Ge2Si in I-4m2, tetragonal / HSE12s / theoretical electronic band gap: 1.01 eV
Mg2STe in P3m1, trigonal, uniaxial [0001] strain of -3% / sX-LDA / theoretical electronic band gap: 2.14 eV
Sr2Mg5Ga3 in Amm2, orthorhombic / optB86b-vdW / theoretical electronic band gap: 0.00 eV
Ga2AlN3 in Cmc21 / HSE06 / theoretical electronic band gap: 4.02 eV [experiment: Ga2AlN3 (alloy, P63mc): band gap = 4.09 eV (film, photoluminescence peak)]
Mg4HgS5 in R3m, rhombohedral / mTASK / theoretical electronic band gap: 2.55 eV
Zr3PtSe8 in P-3m1, trigonal, under 3 GPa / HSE06+D3(BJ) / theoretical electronic band gap: 0.00 eV
gamma-indium monoselenide, under biaxial strain of -3% in the (0001) plane, other dimensions fixed / rev-vdW-DF2 / theoretical electronic band gap: 0.57 eV [experiment: unstrained InSe (rhombohedral, R3m): band gap = 1.32 eV (indirect)]
potassium auride oxide in Pm-3m, cubic / TASK / theoretical electronic band gap: 1.72 eV